Computed values

W$_{3}$N$_{2}$ [R-3m], (0001) face / DFT-r2SCAN / specific surface energy: 2.39 J/m²
TiTaRe2 [R-3m] / DFT-r2SCAN / cell volume per atom: 15.6 Å3/atom
Ba2SrIr2O9 [Cm] / DFT-HSE06 (remark: the magnetic order is undecided) / magnetic moment per atom: 0.00 μB/atom
Lu$_{3}$YC$_{3}$ [R3c] / DFT-r2SCAN / shear modulus: 42 GPa / elastic modulus: 110 GPa
Li$_{2}$Fe$_{4}$B$_{5}$ [Fmmm] / DFT-PBEsol / shear modulus: 91 GPa / elastic modulus: 236 GPa
Ge$_{3}$TeSe$_{2}$ [P3m1] / r2SCAN+rVV10 / ΔE$_{f}$: -0.13 eV/atom
γ-InSe [R3m] / DFT-HSE06 / theoretical bandgap energy: 1.15 eV [experiment: band gap = 1.26 eV (300 K, Photoluminescence)]
HfNb$_{2}$Cu [P4$_{2}$/mmc] / DFT-r2SCAN / density: 10.21 g cm⁻³ / energy above the convex hull of competing phases: 154 meV atom⁻¹ / energy of cohesion: 5.72 eV/atom / DOS(E$_{F}$): 0.99 per eV per atom
ordered Ga$_{0.75}$Al$_{1.25}$O$_{3}$ [Pm], temperature: 300 / DFT-r2SCAN / largest eigenvalue of κ$_{lat}$ (r2SCAN, phonon BTE, T = 300 K): 33.02 W/(m·K) / isotopically pure average lattice thermal conductivity at 300 K (r2SCAN, BTE): 22.18 W/(m·K) / relative weight of four-phonon processes in the scattering of heat-conducting phonons at 300 K (r2SCAN Boltzmann transport): 2.8 % / MFP below which phonons contribute 50% of κ$_{lat}$ at 300 K (r²SCAN, BTE): 72.1 nm / lattice thermal conductivity along the a axis at 300 K from the Boltzmann transport equation with r2SCAN: 13.96 W/(m·K) / lattice thermal conductivity along the b axis at 300 K (BTE, r2SCAN): 33.02 W/(m·K)
SnNb6Se8 [P-3] / DFT-r2SCAN / shear modulus: 53 GPa / elastic modulus: 133 GPa
Fe$_{3}$Ni$_{2}$Cu$_{3}$ [P4/mmm], double counting: fixed, bands: r2scan, kelvin: 600 / r2SCAN+DMFT at 600 K with a fixed double counting, paramagnetic, with an assumed rate for phonons / DMFT-calculated dc resistivity in the PM phase at 600 K: 85 uOhm cm / DMFT thermopower in the paramagnetic state at 600 K: -4 μV K⁻¹
C15 Laves phase BaPd$_{2}$ / r2SCAN, from the optical spectrum / ħω_p (Drude): 2.00 eV
TeO$_{2}$ [P-3m1] / DFT-r2SCAN / magnetic moment per atom: 0.00 μB/atom
TiNi$_{4}$Be$_{8}$ [I4/mmm] / DFT-r2SCAN / ΔE$_{f}$: -0.29 eV/atom
ordered Ge$_{0.5}$Si$_{0.5}$P [R3m] / DFT-r2SCAN / cell volume per atom: 22.3 Å3/atom
LaNpO$_{4}$ [P4/mmm] / r2SCAN+U (remark: the magnetic order is undecided) / largest site-resolved magnetic moment: 1.96 μB / magnetization: 0.28 T / ferromagnetic stabilization energy relative to the lowest competing magnetic order: 0.0 meV per magnetic atom
WO$_{3}$ [P6$_{3}$], (10-10) face / r2SCAN+U / specific surface energy: 0.65 J/m²
AgGaGeSiP$_{4}$ [I-4] / DFT-r2SCAN / ΔE$_{f}$: -0.20 eV/atom
InNb$_{3}$Te$_{2}$I$_{6}$ [P3m1] / DFT-HSE06 / theoretical bandgap energy: 0.81 eV
Zn$_{2}$PdO$_{3}$ [P4$_{2}$/mmc] / DFT-r2SCAN / shear modulus: 35 GPa / elastic modulus: 98 GPa
TaPdPt$_{2}$ [P2$_{1}$/m], (10-1) face / DFT-r2SCAN / specific surface energy: 2.14 J/m²
RbIn4As4 [P-3m1] / DFT-r2SCAN / ΔE$_{f}$: -0.39 eV/atom
SrSc4Si5O17 [P21/m], (100) surface / DFT-r2SCAN / ionization potential (IP): 6.81 eV
TlPdTe [Pnma] / DFT-r2SCAN / density: 9.65 g cm⁻³ / energy above the convex hull of competing phases: 82 meV atom⁻¹ / energy of cohesion: 3.11 eV/atom / DOS(E$_{F}$): 0.56 per eV per atom